Simulation summary

| Compound | Symmetry | Case | lab value | Theory | Remark | Result |
|---|---|---|---|---|---|---|
| Pd$_3$AgSe$_6$ (palladium silver selenide) | No. 146 | selenium-site tellurium (site 1 of 2), site fraction 1/24 | - | DFT (PBEsol) | doubtful | near-Fermi-level density of states (DOS, window half-width ≈ 0.4 eV) 0.454 states/eV per atom |
| Sc-Au-Sn compound ScAuSn | No. 189 | - | - | optB88-vdW | doubtful: it includes the strain energy of another functional's geometry | formation energy from the elements -0.5 eV/atom |
| Au$_3$In$_4$Sb$_2$ (gold indium antimonide) | No. 71 | (010) facet, d$_{slab}$ = 4.7 Å | - | DFT (r2SCAN) | - | work function 4.5 eV |
| ZrSe2 | P63mc | sheet, 1 layer | ZrSe2 (P-3m1): electron affinity 5.02 eV ((001) face, photoemission threshold minus known band gap) | HSE06+D3 | - | EA 5.0 eV |
| SrYAgSe3 | P21/m | - | - | DFT (PBEsol) | - | effective mass of electrons 0.41 mₑ |
| CaLaCuGa | - | (110) film, about 10 Å thick, with Ba for the outermost Ca | - | hybrid DFT (HSE06) | - | work function 2.3 eV |
| CaRuO$_3$ (calcium ruthenium oxide) | No. 182 | - | CaRuO3 (Pnma): volume 11.29 Å³/atom (diffraction) | hybrid DFT (HSE06) | - | mean atomic volume 13 Å^3/atom |
| Hf-Au-Al compound HfAuAl | No. 194 | (11$\bar{2}$0) facet, d$_{slab}$ = 6.7 Å | - | DFT (PBEsol) | - | near-Fermi-level density of states (DOS, window half-width ≈ 0.2 eV) 0.881 states/eV per atom |
| orthorhombic Cd$_2$SnO$_4$ | - | oxygen-site phosphorus (5-fold site), site fraction 1/16 | - | DFT (r2SCAN) | doubtful: the moment doesn't fit the electron count, so bands are partly filled on this k-mesh | theoretical energy of the lowest unoccupied state relative to the highest occupied state 0.000 eV |
| AgGa$_2$S$_3$I | No. 8 | sulfur-site nitrogen (next to 2 Ag and 2 Ga), site fraction 1/15 | - | hybrid DFT (HSE06) | - | theoretical max. energy gap near E$_F$ 1.229 eV; theoretical energy of the lowest unoccupied state relative to the highest occupied state 0.786 eV; cell spin magnetic moment 1 μ_B; largest single-site spin moment (m$_{max}$) 0.492 μ_B |
| Sn3Ge3Cl16 | P1 | - | - | hybrid DFT (HSE06) | - | hole effective mass (harmonic mean over directions) 1.173 mₑ |
| Rb2PdO2 | Cmc21 | - | - | hybrid DFT (HSE06) | - | theoretical max. energy gap near E$_F$ 3.076 eV; theoretical energy of the lowest unoccupied state relative to the highest occupied state 3.076 eV |